Simulation summary

formula & symmetry & theory & volume per atom [Å³/atom] & expt. \\
\hline
MoBi2O6 & #42 & r²SCAN & 14.1 & MoBi2O6 (Pca21): volume = 13.59 Å³/atom (diffraction) \\
LiScTiO4 & Cm & r²SCANh & 10.8 & - \\
MnSe & #187 & PBE & 19.3 & MnSe (P63mc): volume = 24.70 Å³/atom (diffraction) \\
NiBaC2 & #119 & r²SCAN & 20.9 & - \\
CuAgLiO2 & #12 & r²SCAN & 11.0 & - \\
ThMnF6 & #225 & r²SCAN+U & 20.6 & - \\
AuBa2O2Br & #166 & r²SCAN+rVV10 & 26.6 & - \\
LiSb3O8 & C2/m & LDA & 11.2 & LiSb3O8 (P21/c): volume = 11.20 Å³/atom (diffraction) \\
CuBr & #225 & rev-vdW-DF2 & 19.2 & CuBr (F-43m): volume = 23.09 Å³/atom (diffraction) \\
Cu2LiSi & #225 & PBE & 11.9 & volume = 12.04 Å³/atom (diffraction) \\
Al4InCoHf & #123 & r²SCAN & 16.7 & - \\
CrK2Cl4 & #2 & r²SCAN+rVV10 & 28.3 & - \\
RhAl3O6 & #8 & r²SCAN+rVV10 & 9.9 & - \\
WScMn2O6 & #1 & r²SCAN+U & 11.5 & - \\
Mn3Ge & #194 & PBE & 12.1 & - \\
Zn15Ni2La2 & #166 & r²SCAN & 15.8 & - \\